First-principles data

hafnium iron germanide HfFe2Ge2 (Pbcm) by r2SCAN → net magnetization 0.00 Bohr magnetons per atom
Sc3VH8 (Pm-3m) by r2SCAN → net magnetization 0.00 Bohr magnetons per atom
cesium niobium technetium sulfide Cs2Nb3Tc3S6 (Pm) by r²SCAN+rVV10 → calculated density 5.16 g/cm³, cohesive energy E_c 5.39 eV per atom
samarium sulfide SmS2 (P2_1/c) by r²SCAN+rVV10 (remark: 4f moments left out) → net magnetization 0.00 Bohr magnetons per atom
manganese oxide Mn5O8 (C2/m) by r2SCAN → calculated density 4.98 g/cm³; vs expt.: density 4.85 g/cm³ (monoclinic, 293 K)
CsBF4 (F-43m) by r²SCAN0 → ΔH_f -3.33 eV per atom; vs expt.: CsBF4 (Pnma): formation enthalpy -1887.8 kJ/mol, or -3.261 eV/atom (298 K)
Cr2S2Cl (Pnma) by r2SCAN → largest site-resolved magnetic moment 3.23 μB, saturation magnetisation μ_0M_s 0.00 T, energy of the lowest non-ferromagnetic order relative to the ferromagnetic state -25 meV per magnetic atom
LiWSe2 (P-1) by r2SCAN → net magnetization 0.00 Bohr magnetons per atom
barium lanthanum silver telluride BaLaAgTe3 (Cmcm) by r²SCAN+rVV10 → net magnetization 0.00 Bohr magnetons per atom
lithium copper selenide Li4Cu2Se3 (I4/mmm) by r²SCANh → net magnetization 0.00 Bohr magnetons per atom
Sb3AsTe3 (R3m) by r²SCAN+rVV10 → net magnetization 0.00 Bohr magnetons per atom
NH4Se2Br3 (P-1) by r²SCAN+D4 → net magnetization 0.00 Bohr magnetons per atom
BaFeTeO6 (C2) by r²SCAN+U → volume 14.9 Å3/atom
La2CuMnO6 (I4/m) by r2SCAN → ΔH_f -2.70 eV per atom
barium yttrium uranium oxide Ba3Y2UO9 (P6_3/mmc), compare: mixture by PBE against the same mixture → energy above the competing phase assemblage with the Perdew-Burke-Ernzerhof functional 69 meV per atom
B2 IrAl (Pm-3m) by PBE → ΔH_f -0.93 eV per atom; vs expt.: formation enthalpy -185.5 kJ/mol, or -0.9613 eV/atom (powder, direct synthesis calorimetry)
SrNi5GeSi2 (Cmcm), no spin by r2SCAN → volume 14.4 Å3/atom
beryllium aluminum oxide BeAl2O4 (R-3m) by HSE06 → volume 8.1 Å3/atom; vs expt.: BeAl2O4 (Pnma): volume 8.16 Å³/atom (diffraction)
KTaB2O6 (Pmn2_1) by r2SCAN → calculated density 4.16 g/cm³, energy above the lowest-energy combination of other phases 9 meV per atom, cohesive energy E_c 6.59 eV per atom
Lu2NiGe3 (P6/mmm) by r2SCAN → calculated energy band gap 0.00 eV
manganese titanium oxide Mn2TiO6 (P4_2/mnm) by r²SCAN+U → ΔH_f -2.31 eV per atom
Tl2AgAsS4 (Fddd) by r²SCAN+rVV10 → ΔH_f -0.26 eV per atom
intermetallic NiRh2 (Immm) by r2SCAN → net magnetization 0.56 Bohr magnetons per atom
nepheline (NaAlSiO4) by DD-r²SCANH → calculated energy band gap 8.91 eV